Calculated properties

compound  space group  observed  method  result
LaPt$_{4}$Au  F$\bar{4}$3m  -  r2SCAN  optical reflectivity R at 450 nm 56 %; optical reflectivity R at 550 nm 50 %; optical reflectivity R at 633 nm 48 %; optical reflectivity R at 650 nm 49 %
Sr$_{2}$Pd$_{4}$In$_{3}$  Cmce  -  r2SCAN  real part of the dielectric function at 633 nm -8.4; imaginary relative permittivity (2nk) at 633 nm 12
Li$_{3}$(NH$_{3}$)$_{12}$AsSe$_{4}$  I$\bar{4}$3m  -  r²SCAN+rVV10  electron effective mass m* 15.00 m₀
MnPt$_{5}$Au$_{2}$  I4/mmm  -  r2SCAN  magnitude of the Mn spin magnetic moment with spin-orbit coupling 4.06 μ_B; net spin magnetic moment including spin–orbit interaction 5.21 μB per formula unit
Ra$_{3}$Y$_{2}$MoO$_{9}$  P$\bar{3}$m1  -  r2SCAN  electron effective mass m* 1.40 m₀
Zr$_{3}$Au$_{4}$Ge$_{2}$  P$\bar{6}$2m  -  r2SCAN  zirconium electric field gradient (V$_{zz}$) -2.56 ×10²¹ V/m²; η$_{Q}$(Zr) 0.42; modulus of the zirconium nuclear quadrupole coupling e²Qq/h 10.9 MHz; highest NQR transition frequency for Zr 3.17 MHz; germanium electric field gradient (V$_{zz}$) -6.66 ×10²¹ V/m²; η$_{Q}$(Ge) 0.00
CaYRh2As2  P-3m1  -  r2SCAN  shear modulus μ 30.3 GPa; Young's modulus 82.4 GPa; Poisson's ratio 0.36; crystallographic density D$_{x}$ 6.57 g/cc; modulus of hydrostatic compression 87.0 GPa; universal anisotropy index A^U 0.81
Ca$_{3}$TeSe$_{2}$  P$\bar{3}$m1  -  r²SCAN+rVV10  shear modulus μ 33.5 GPa; Young's modulus 81.8 GPa; Poisson's ratio 0.22; crystallographic density D$_{x}$ 4.05 g/cc; modulus of hydrostatic compression 49.2 GPa; universal anisotropy index A^U 0.41
TiZn3  P63/mmc  TiZn3 (Pm-3m): volume 15.20 Å³/atom (diffraction)  r2SCAN  volume per atom 14.4 Å³ per atom
TaRuRhGa  I$\bar{4}$m2  -  r2SCAN  shortest Ru–Ga bond length 2.68 angstrom; shortest Ta–Rh bond length 2.68 angstrom; shortest Ta–Ru bond length 2.68 angstrom
Na$_{2}$LaYS$_{4}$  P2/m  -  r2SCAN  energy separation between the two highest valence bands 0.00 eV
K$_{2}$MgU$_{2}$Te$_{6}$  C2/m  -  r²SCAN+rVV10  J$_{s}$ 0.11 T; spin polarization P at the Fermi energy 100 %
LaF$_{3}$  Pnma  LaF3 (P-3c1): band gap 9.7 eV, band gap 10.0 eV (approximate)  HSE06  theoretical minimum direct band gap 9.74 eV; bandgap calculated with spin–orbit coupling (SOC) 9.68 eV; theoretical lowest direct bandgap including spin-orbit interaction 9.68 eV
C28H34N8O4Se2  P-1  -  r²SCAN+SOC  VB spin splitting 0.00 meV; coefficient α of the SOC-induced valence-band spin splitting 0.00 eV Å; SOC-induced conduction-band spin splitting 0.00 meV; SOC-induced spin-splitting parameter α (conduction band) 0.00 eV Å
Y$_{3}$PdTe$_{2}$  C2/m  -  r²SCAN+rVV10  ħω_p (intraband, unscreened) 2.01 eV; minimum unscreened ħω_p over polarizations 1.85 eV; lowest plasmon energy 14.38 eV; solar absorptance at zero transmittance 59 %; daylight transmission at 10 nm thickness 55 %; width of the photon-energy range with hyperbolic dispersion 0.00 eV
Fr2Rh3O4  Fmmm  -  r2SCAN  absorption cross section per particle volume (C$_{abs}$/V) for a small sphere immersed in water, 400 to 700 nm 15 μm²/μm³; absorption cross section per particle volume (C$_{abs}$/V) for a small sphere immersed in water, 700 to 1350 nm 17 μm²/μm³
BaSnAs  P4/nmm  -  r²SCAN+rVV10  ρλ product along the least favorable axis 59.9 ×10⁻¹⁶ Ω m²
V$_{7}$Ir  I4/mmm  -  r2SCAN  elastic constant C$_{11}$ 312 GPa; elastic constant C$_{12}$ 201 GPa; elastic constant C$_{13}$ 161 GPa; elastic constant C$_{33}$ 354 GPa; elastic constant C$_{44}$ 54.6 GPa; elastic constant C$_{66}$ 115 GPa
TiTa$_{3}$Mo  Cm  -  r2SCAN  average QTAIM charge of Ti 1.06 e; average QTAIM charge of Ta -0.09 e; average QTAIM charge of Mo -0.79 e
Ba$_{2}$RhAuZn$_{6}$  Fm$\bar{3}$m  -  r2SCAN  highest NQR transition frequency for Zn 11.7 MHz
U$_{2}$Os$_{2}$Zn  Immm  -  r2SCAN  interband part of Im ε(ω) at a photon energy of 3 eV 23; interband part of Im ε(ω) at a photon energy of 5 eV 11
Bi$_{2}$MgCrO$_{6}$  P$\bar{1}$  -  r²SCAN+U  2p-projected electron count per O site in the occupied bands 5.0; band center ε_2p − E$_{F}$ of occupied O states -3.38 eV
Tl$_{2}$U$_{3}$NpO$_{12}$  R$\bar{3}$m  -  r²SCAN+U  average QTAIM charge of Tl 0.83 e; average QTAIM charge of U 3.06 e; average QTAIM charge of Np 2.62 e; average QTAIM charge of O -1.12 e
SrLa$_{2}$O$_{4}$  Cmcm  -  r2SCAN  band gap pressure coefficient -39.1 meV/GPa; theoretical bandgap volume deformation potential α$_{V}$ 3.89 eV; theoretical direct band gap deformation potential ∂E$_{g}$,dir/∂ln V 3.48 eV; modulus of hydrostatic compression 99.4 GPa